DFT results

[r2SCAN+U] CuCoF5 (space group Immm): magnetic moment per atom = 0.00 Bohr magnetons per atom
[r2SCAN] monoclinic CaFeAl₁₁ (space group C2/m): E_form = -0.12 eV/atom
[r2SCAN] tetragonal V₄FeRu (space group P4/mmm): real part of the dielectric function at 633 nm = 7.8, ε″(633 nm) = 34
[r2SCAN+SOC] tetragonal Cs₂AgAuCl₆ (space group I4/mmm): spin splitting of the valence band = 0.00 meV, α (VB spin splitting) = 0.00 eV Å, conduction band spin-splitting energy = 0.00 meV, conduction-band spin-splitting constant α = 0.00 eV Å
[r2SCAN+U] CsNaUCl6 (space group P-31c): chlorine 3p band centre (filled states only, valence band top at zero) = -2.31 eV
[r2SCAN] cubic DyCu₆O₈Cl (space group Fm3̄m): E_form = -1.29 eV/atom
[r2SCAN] orthorhombic Sc₅CoGa₂ (space group Pbam): magnetic moment per atom = 0.00 Bohr magnetons per atom
[r2SCAN+rVV10] Cs2KTlSb2 (space group Ibam): convex hull distance ΔE_hull = 3 meV atom⁻¹, cohesive energy Ec = 2.26 eV/atom, density = 4.87 g cm⁻³, DFT+SOC formation energy = -0.534 eV/atom
[r2SCAN] rhombohedral Ra₂YbB₆O₁₂ (space group R3̄): EFG Vzz (Ra) = 23.6 ×10²¹ V/m², EFG asymmetry parameter η at the Ra site = 0.00, EFG Vzz (B) = 2.51 ×10²¹ V/m², EFG asymmetry parameter η at the B site = 0.65, B quadrupolar coupling constant CQ (absolute value) = 2.46 MHz, frequency of the uppermost B NQR line = 1.32 MHz
[r2SCAN] ZrGaGe (space group Cmcm): position of the reflectivity dip = 720 nm, reflectivity at the dip wavelength = 48 %
[r2SCAN+U] NaYPuBr6 (space group P-31c): μ0M = 0.23 T
[r2SCAN+rVV10] monoclinic AuInSb₂ (space group P2/m): incompressibility = 46 GPa
[r2SCAN+rVV10] rhombohedral Bi₅Al₃Cl₁₂ (space group R3̄c): pressure derivative of the band gap = -18.5 meV/GPa, theoretical volume deformation potential of the band gap aV = 0.37 eV, theoretical volume deformation potential of the minimum direct band gap = -0.06 eV, bulk modulus B = 20.1 GPa
[r2SCAN+rVV10] C8H8FNO2 (space group P21/c): E_form = -0.39 eV/atom
[r2SCAN+rVV10] triclinic C₁₈H₃₂O₂₂Y₂ (space group P1̄): stiffness coefficient c45 = -5.6 GPa, stiffness coefficient c46 = -3.3 GPa, stiffness coefficient c56 = 6.0 GPa
[r2SCAN] orthorhombic Sc₂Pt₃ (space group Fdd2): real part of the dielectric function at 633 nm = 6.1, ε″(633 nm) = 25
[r2SCAN] Ca2Pd2In (space group Cmmm): interband ε2 at 3 eV = 6.9, interband ε2 at 5 eV = 4.3
[r2SCAN] tetragonal Hf₄CoP (space group P4/mcc): average net Bader charge per Hf atom = 0.87 e, average net Bader charge per Co atom = -1.83 e, average net Bader charge per P atom = -1.63 e
[r2SCAN+SOC] Sb4O5Br2 (space group P21/c): r2SCAN gap with SOC = 2.58 eV [lab value: band gap = 3.4 eV (powder, UV-vis absorption edge)]
[r2SCAN] rhombohedral SrMg₂ZnIn₄ (space group R3̄m): reflectivity (450 nm) = 77 %, reflectivity (550 nm) = 78 %, reflectivity (633 nm) = 76 %, reflectivity (650 nm) = 76 %
[r2SCAN] ScPdIn2 (space group I4/mmm): Sc 3d PDOS per atom integrated over occupied states = 1.9, band center ε_3d − EF of occupied Sc states = -1.93 eV, Pd 4d PDOS per atom integrated over occupied states = 9.3, band center ε_4d − EF of occupied Pd states = -3.30 eV, In 5s PDOS per atom integrated over occupied states = 1.1, band center ε_5s − EF of occupied In states = -5.68 eV
[r2SCAN] CaMg3GeN4 (space group I41/a): ratio of bulk to shear moduli (K/G) = 1.83, vl = 7.54 km/s, shear-wave speed cs = 4.24 km/s, mean sound velocity vm = 4.72 km/s, characteristic Debye temperature Θ = 602 K, minimum lattice thermal conductivity κ_min = 1.6 W/mK
[r2SCAN] Mg2TiFeRh4 (space group P4/mmm): EFG Vzz (Ti) = -0.04 ×10²¹ V/m², EFG asymmetry parameter η at the Ti site = 0.00, Ti quadrupolar coupling constant CQ (absolute value) = 0.260 MHz, frequency of the uppermost Ti NQR line = 0.056 MHz, EFG Vzz (Fe) = 0.28 ×10²¹ V/m², EFG asymmetry parameter η at the Fe site = 0.00
[r2SCAN] monoclinic Y₂Zr₃Ni₂ (space group C2/m): elastic shear modulus = 30.2 GPa, elastic modulus = 80.1 GPa, Poisson ratio = 0.33, density = 6.19 g cm⁻³, bulk modulus B = 75.1 GPa, A^U = 0.44